* monoclinic AuPt5 (C2/m), 16 GPa: TM density of states within about 0.2 eV of the Fermi energy 1.358 states/eV per atom
* tetragonal Mo2B (I4/mcm), +0.5% biaxial strain in the (001) plane: LDA density of states within about 0.2 eV of the Fermi energy 0.731 states/eV per atom
* B19 MoRh (Pmma), +2% biaxial strain in the (100) plane, other dimensions held: r2SCAN density of states within about 0.2 eV of the Fermi energy 0.839 states/eV per atom, average vF 4.807 10⁵ m/s, E_strain 21.95 meV per atom, average of the two in-plane principal stresses (tension taken as positive) 11.78 GPa
* trigonal GeSnS2Te2 (P-3m1), keeping the HfSnS2Te2 lattice: HSE06+D3(BJ) density of states within about 0.2 eV of the Fermi energy 0.227 states/eV per atom
* rhombohedral Ni3AgCu2Au2 (R3m): vdW-DF3-opt2 density of states within about 0.2 eV of the Fermi energy 0.844 states/eV per atom
* tetragonal VCrIr6 (P4/mmm): mTASK density of states within about 0.2 eV of the Fermi energy 0.658 states/eV per atom, spin polarisation in the vicinity of the Fermi level 31.40 %, maximum local spin moment 3.086 Bohr magnetons
* rhombohedral Al5N2P2Sb (R3m): HSE06 (remark: doubtful) density of states within about 0.2 eV of the Fermi energy 0.121 states/eV per atom
* tetragonal HfFeBC (P4/nmm), under biaxial strain of +1.5% in the (001) plane: r2SCAN+SOC (remark: not the ground state) density of states within about 0.2 eV of the Fermi energy 0.284 states/eV per atom, maximum local spin moment 1.646 Bohr magnetons, magnitude of the largest atomic orbital magnetic moment 0.037 Bohr magnetons
* tetragonal Ba2PdHg3Ga4 (P-4m2), keeping the Ba2PdAu3Ga4 lattice: r2SCAN density of states within about 0.2 eV of the Fermi energy 0.409 states/eV per atom
* monoclinic cobalt disilicide (CoSi2) (C2/m): HSE06 density of states within about 0.2 eV of the Fermi energy 0.285 states/eV per atom
* cubic Fe3Pt (Pm-3n), 120° magnetic order: AM05 density of states within about 0.2 eV of the Fermi energy 1.305 states/eV per atom, maximum local spin moment 2.498 Bohr magnetons, ΔE vs. the FM-start solution 165.9 meV per Fe atom; vs measured: Fe3Pt (Pm-3m): ordered moment 2.7 μB (for Fe)
* hexagonal NaBi (P6_3/mmc): vdW-DF-C09 (remark: doubtful) density of states within about 0.2 eV of the Fermi energy 0.492 states/eV per atom
* orthorhombic TaNiGa (Cmcm), under biaxial strain of -3% in the (010) plane: PBEsol density of states within about 0.2 eV of the Fermi energy 0.469 states/eV per atom, E_strain 16.24 meV per atom, average of the two in-plane principal stresses (tension taken as positive) -6.364 GPa
* tetragonal NbW4 (I4/m): MS-B86bl density of states within about 0.2 eV of the Fermi energy 0.383 states/eV per atom
* rhombohedral Ti2Nb2B3 (R-3m): r2SCAN density of states within about 0.2 eV of the Fermi energy 0.844 states/eV per atom
* Zr3Ga2 (P4/mbm): v2-sregTM density of states within about 0.2 eV of the Fermi energy 1.113 states/eV per atom
* tetragonal Nb5Te2 (I4/mmm), under biaxial strain of -2% in the (001) plane: vdW-DF-cx density of states within about 0.2 eV of the Fermi energy 0.853 states/eV per atom
* tetragonal Mg5Lu (P4/mmm): HSEsol density of states within about 0.2 eV of the Fermi energy 0.338 states/eV per atom
* tetragonal W4Mo3 (I4/mmm), under uniaxial strain of +2% in the [110] direction: TASK (remark: doubtful) density of states within about 0.2 eV of the Fermi energy 0.416 states/eV per atom
* Mn2FeIr2CoGa2 (P-4m2): r2SCAN density of states within about 0.2 eV of the Fermi energy 0.431 states/eV per atom, spin polarisation in the vicinity of the Fermi level 2.16 %, maximum local spin moment 3.491 Bohr magnetons
* TiSe2 (R-3m), +2.4% biaxial strain in the (0001) plane: rev-vdW-DF2 (remark: doubtful: the average over energy may be far from the value at the Fermi level itself, and can even change the other way) density of states within about 0.2 eV of the Fermi energy 0.296 states/eV per atom
* orthorhombic MnFe2Al3 (Cmmm), 2 GPa: LDA density of states within about 0.2 eV of the Fermi energy 0.996 states/eV per atom, spin polarisation in the vicinity of the Fermi level -58.73 %, maximum local spin moment 1.994 Bohr magnetons
* Nb3Al2Mo4 (P-3m1), -3% uniaxial strain along [1-100]: vdW-DF density of states within about 0.2 eV of the Fermi energy 0.638 states/eV per atom
* Ta (Fm-3m): AM05 density of states within about 0.2 eV of the Fermi energy 1.208 states/eV per atom, average vF 5.711 10⁵ m/s
* 1T-PdSe2 (P-3m1), +2.4% shear strain between [0001] and [1-100]: PBEsol density of states within about 0.2 eV of the Fermi energy 0.407 states/eV per atom, average vF 5.736 10⁵ m/s, E_strain 0.682 meV per atom, shear stress τ 0.593 GPa
* orthorhombic Nd2Co2Al (Immm): PBEsol (remark: doubtful: the average over energy may be far from the value at the Fermi level itself, and can even change the other way) density of states within about 0.2 eV of the Fermi energy 2.817 states/eV per atom
* hexagonal Mn3CdGe2 (P6/mmm): LDA density of states within about 0.2 eV of the Fermi energy 0.947 states/eV per atom, spin polarisation in the vicinity of the Fermi level 6.74 %, Hill-averaged shear modulus GH 73.25 GPa, Young's modulus (Voigt–Reuss–Hill average) 178.8 GPa, stiffness matrix element C11 174.5 GPa, stiffness matrix element C12 31.87 GPa
* hexagonal ZrTaGa4 (P6/mmm), keeping the ZrScGa4 lattice: HSE12 density of states within about 0.2 eV of the Fermi energy 0.427 states/eV per atom
* tetragonal Ba2IrHgN (P4/mmm): HSE06 density of states within about 0.2 eV of the Fermi energy 0.400 states/eV per atom
* U2NBiS2 (P-4m2): r2SCAN density of states within about 0.2 eV of the Fermi energy 0.635 states/eV per atom, spin polarisation in the vicinity of the Fermi level 73.53 %, maximum local spin moment 2.639 Bohr magnetons
* Ti3Co2PdSi3 (Cm): GAM density of states within about 0.2 eV of the Fermi energy 0.721 states/eV per atom
* orthorhombic Ba2CuPd3Zn4 (C222), under uniaxial strain of +2% in the [100] direction: r2SCAN density of states within about 0.2 eV of the Fermi energy 0.406 states/eV per atom, E_strain 0.899 meV per atom, axial stress under uniaxial loading (tensile positive) 0.726 GPa